AlIn2PAs2 [Pm] (-1% uniaxial strain parallel to [001]) was studied in r2SCAN-L, where its calculated E_gap equals 0.8 eV. MnAu6Ag2 [C2/m] was studied in DFT-LDA, where its calculated E_gap equals 0.0 eV. AlGa7S8 [P3m1] ((0001)-plane biaxial strain: +2%) was studied in r2SCAN0, where its calculated E_gap equals 3.0 eV. GeO2 [Ama2] was studied in r2SCAN meta-GGA, where its calculated E_gap equals 4.4 eV. Experiment gives GeO2 (rutile, P42/mnm) a band gap of 4.68 eV (10 K, optical absorption).